Computed values

Calculations on Ni2ZrSb2 in I4/mmm with PBEsol yield a cell volume per atom of 17.8 Å³/atom. With r2SCAN, we obtain for cubic palladium diselenide (6 GPa) a density of states within about 0.4 eV of the Fermi energy of 0.529 states/eV per atom. Calculations on GaAu3 in Immm with optB88-vdW yield a density of states within about 0.2 eV of the Fermi energy of 0.235 states/eV per atom and a Fermi velocity averaged over the Fermi surface of 8.534 10⁵ m/s. With optB88-vdW, we obtain for TiPt2S6 in R-3 (at 3 GPa) a calculated direct band gap of 0.755 eV. With r²SCANh, we obtain for IrY6O12 in R-3 a calculated energy gap of 1.81 eV. With BEEF-vdW, we obtain for GaInMgSiO6 in R3 a conduction-band effective mass of 0.30 m_0. With HSE06, we obtain for calcium thioaluminate in I422 (under uniaxial strain of +1.6% in the [100] direction) a conduction-band effective mass of 0.46 m_0. Calculations on Ba3As2Sb in P-62m with PET-OMat-S+D3(BJ) (machine-learned potential) yield a Voigt–Reuss–Hill shear modulus of 12.01 GPa, a modulus of elasticity (Hill average) of 31.87 GPa, a c11 of 42.34 GPa, a c12 of 24.60 GPa, a c13 of 23.82 GPa and a c33 of 46.75 GPa. Calculations on SiSn in I-4 (ε_biax = +0.8% in the (001) plane) with GLLB-SC (remark: doubtful) yield a conduction-band effective mass of 0.28 m_0. With MACE-MPA-0 (machine-learned potential), we obtain for Mg2CdSSe2 in Imm2 an incompressibility of 48 GPa. With r²SCAN-L, we obtain for Cu2NaRbH4 in F-43m an E_form of -0.09 eV atom⁻¹. With HSE06+D3(BJ), we obtain for C6H4ClNO in P2_1 a calculated energy gap of 2.13 eV. With PBEsol, we obtain for PtCo3Fe in P2_1/m (biaxially strained by +1.5% in the (001) plane, cell otherwise fixed) an average distance from each atom to its closest neighbor of 2.455 Å, a shortest Co–neighbor distance in the first coordination shell of 2.426 Å and a distance from Co to its farthest first-shell neighbor of 2.810 Å. With PBEsol, we obtain for HgCdMg4S6 in P2/m (remark: doubtful) a static dielectric constant of 22.8. Calculations on Tl3AgNa2S6 in C2/m (ε_biax = +2.25% in the (001) plane) with HSE06 yield a cell volume per atom of 22.4 Å³/atom. With LDA, we obtain for Al5RhCo4 in P4/mmm (remark: doubtful) a density of states within about 0.2 eV of the Fermi energy of 0.461 states/eV per atom. With r2SCAN, we obtain for Sc2AlCo3 in R-3m (on the lattice of Sc2FeCo3) a density of states within about 0.2 eV of the Fermi energy of 1.258 states/eV per atom, a Voigt–Reuss–Hill shear modulus of 54.16 GPa, a modulus of elasticity (Hill average) of 145.2 GPa, a c11 of 253.9 GPa, a c12 of 106.6 GPa and a c13 of 108.4 GPa. With PBEsol, we obtain for Zr6PtSn in Pm-3 (remark: without LO-TO splitting) a highest phonon wavenumber at q = 0 (without LO–TO splitting) of 252 cm-1. Calculations on FeRbO6I in P312 (10 GPa) with r2SCAN yield a largest single-site spin moment (m_max) of 1.770 μ_B. With SevenNet-0 (machine-learned potential), we obtain for Al4Ni3Ru2W in P4mm a lowest q = 0 optical phonon frequency ν_opt (minus sign if imaginary) of 59.56 cm-1. With PBEsol, we obtain for PtSeO4 in Cmcm (at the lattice parameters of NiSeO4) a calculated direct band gap of 0.654 eV. Calculations on SnFe3Te2 in P6_3/mmc with HSE03 yield a magnetic moment per atom of 1.45 Bohr magnetons per atom. With rVV10, we obtain for C5H6N2O5 in P-1 (+1.2% biaxial strain in the (001) plane) a cell volume per atom of 9.2 Å³/atom. In experiments on unstrained C5H6N2O5 (P-1), the volume is 9.51 Å³/atom (298 K, diffraction). Calculations on CuPbSeF in P4/nmm with PBEsol (remark: doubtful) yield a static dielectric constant of 49.7.